Task: estimate the r2SCAN+D3(BJ) result for a F_{O} center (next to 1 Cd and 3 Sn) in CdSn2O3 (C2/m, No. 12) (1/18 substitution).
Answer: lattice constant a 10.03 Å, lattice constant b 5.475 Å, lattice constant c 8.486 Å, mean distance from the doped site to its 4 nearest neighbours 2.427 Å and change in volume per atom 1.194 %

Task: estimate the GGA-PBEsol result for P substituting for As (5-fold site) in TaAs2 (C2/m) (4.17% P).
Answer: lattice constant a 9.316 Å, lattice constant b 3.371 Å, lattice constant c 7.745 Å, mean distance from the doped site to its 5 nearest neighbours 2.656 Å and change in volume per atom -0.461 %

Q: What does GGA-PBEsol give for a N_{O} center in wurtzite ZnO (x_N = 12.5%)?
A: The lattice constant a is 3.216 Å, the lattice constant c is 5.243 Å, the mean distance from the doped site to its 4 nearest neighbours is 1.927 Å and the change in volume per atom is -0.262 %.

Q: What does GGA-PBE give for Zn2InAl3O8 (Cm, No. 8)?
A: The lattice constant a is 17.27 Å, the lattice constant b is 3.180 Å, the lattice constant c is 5.546 Å, the density is 4.990 g/cm³, the mean distance to the nearest neighbour is 1.929 Å and the β of the conventional cell is 96.53 °.

Q: What does GGA-PBEsol give for In substituting for Ge (site 6 of 8) in SiGe2N4 (P1) (1 in 8)?
A: The lattice constant a is 5.936 Å, the lattice constant b is 8.131 Å, the lattice constant c is 8.185 Å, the mean distance from the doped site to its 4 nearest neighbours is 2.049 Å and the change in volume per atom is 2.867 %.

Q: What does r²SCAN give for a P_{S} center (next to 3 Sn) in ZrSn3S8 (R-3m, No. 166) (1/16 substitution)?
A: The lattice constant a is 7.458 Å, the lattice constant c is 18.03 Å, the mean distance from the doped site to its 3 nearest neighbours is 2.568 Å and the change in volume per atom is 1.300 %.

Task: estimate the PBE+D3(BJ) result for a Sb_{Se} center (site 2 of 3) in In3GaSe3S (P3m1, No. 156) (1/12 substitution).
Answer: lattice constant a 3.931 Å, lattice constant c 16.47 Å, mean distance from the doped site to its 3 nearest neighbours 2.824 Å and change in volume per atom 0.896 %

Q: What does GGA-PBE give for an Al_{Si} center in Heusler Co2FeSi (1/8 substitution)?
A: The lattice constant a is 5.631 Å, the mean distance from the doped site to its 8 nearest neighbours is 2.478 Å and the change in volume per atom is 0.593 %.

Q: What does LDA give for Mo (Im-3m, No. 229)?
A: The lattice constant a is 3.110 Å.
Experimentally, it has a = 3.146 Å (X-ray powder camera).

Q: What does r²SCAN give for Al2InGa3N3P3 (P31m, No. 157)?
A: The lattice constant a is 6.123 Å and the lattice constant c is 5.872 Å.

Task: estimate the GGA-PBE result for a Sn_{In} center (site 2 of 2) in ordered Sc0.5In0.5N (P-3m1, No. 164) (1/9 substitution).
Answer: lattice constant a 3.264 Å, lattice constant c 15.95 Å, mean distance from the doped site to its 6 nearest neighbours 2.254 Å and change in volume per atom -0.078 %

Q: What does GGA-PBEsol give for an As_{Ge} center (site 2 of 5) in ordered Sn0.3Si0.2Ge0.5 (R3m, No. 160) (x_As = 6.67%)?
A: The lattice constant a is 4.195 Å, the lattice constant c is 50.74 Å, the mean distance from the doped site to its 4 nearest neighbours is 2.557 Å and the change in volume per atom is 0.619 %.

Q: What does r²SCAN give for InBP2 (P3m1, No. 156)?
A: The lattice constant a is 3.643 Å and the lattice constant c is 6.309 Å.

Task: estimate the GGA-PBEsol result for In substituting for Sn (site 2 of 2) in Sn2SiGe3 (P3m1) (25% In).
Answer: lattice constant a 4.149 Å, lattice constant c 10.44 Å, mean distance from the doped site to its 4 nearest neighbours 2.639 Å and change in volume per atom -0.396 %

Task: estimate the GGA-PBEsol result for a Ga_{Si} center in orthorhombic PtSi (x_Ga = 6.25%).
Answer: lattice constant a 5.573 Å, lattice constant b 3.608 Å, lattice constant c 5.938 Å, mean distance from the doped site to its 8 nearest neighbours 2.648 Å and change in volume per atom 0.222 %

Q: What does PBE+D3(BJ) give for W3MoSe4Te4 (Cm, No. 8)?
A: The lattice constant a is 27.32 Å, the lattice constant b is 3.388 Å, the lattice constant c is 5.859 Å and the β of the conventional cell is 102.2 °.

Q: What does r²SCAN give for ordered Sn0.125Si0.375Ge0.5 (P-43m, No. 215)?
A: The lattice constant a is 5.685 Å.

Q: What does GGA-PBEsol give for a (110) film of IrCuAl2 (about 8 Å thick)?
A: The lattice constant a is 4.194 Å, the lattice constant b is 5.979 Å, the mean distance to the nearest neighbour is 2.528 Å and the height between the outermost atoms is 6.594 Å.

Task: estimate the GGA-PBEsol result for V substituting for Ti in LuScTi2O7 (C2) (25% V).
Answer: lattice constant a 6.428 Å, lattice constant b 9.059 Å, lattice constant c 5.163 Å, mean distance from the doped site to its 4 nearest neighbours 1.807 Å and change in volume per atom -0.673 %

Task: estimate the LDA result for V substituting for S in thenardite (Na2SO4) (Fddd) (25% V).
Answer: lattice constant a 5.885 Å, lattice constant b 9.615 Å, lattice constant c 12.17 Å, mean distance from the doped site to its 4 nearest neighbours 1.699 Å and change in volume per atom 3.144 %

Q: What does GGA-PBEsol give for Cu substituting for Co (site 4 of 4) in VCo4Ni3Si4 (Pm) (25% Cu)?
A: The lattice constant a is 4.935 Å, the lattice constant b is 3.674 Å, the lattice constant c is 7.240 Å, the mean distance from the doped site to its 13 nearest neighbours is 2.571 Å and the change in volume per atom is 2.078 %.

Task: estimate the GGA-PBEsol result for a C_{N} center in Li5NCl2 (R-3m, No. 166) (1/4 substitution).
Answer: lattice constant a 3.625 Å, lattice constant c 28.63 Å, mean distance from the doped site to its 8 nearest neighbours 2.130 Å and change in volume per atom 2.053 %

Q: What does GGA-PBEsol give for a Na_{Zr} center in Zr2V3Fe (R-3m, No. 166) (1/8 substitution)?
A: The lattice constant a is 5.178 Å, the lattice constant c is 11.88 Å, the mean distance from the doped site to its 16 nearest neighbours is 3.027 Å and the change in volume per atom is 0.018 %.

Task: estimate the GGA-PBEsol result for a Sb_{Sn} center in Sn2GeSiO8 (C2, No. 5) (1/4 substitution).
Answer: lattice constant a 6.732 Å, lattice constant b 7.309 Å, lattice constant c 7.832 Å, mean distance from the doped site to its 4 nearest neighbours 1.997 Å and change in volume per atom 1.564 %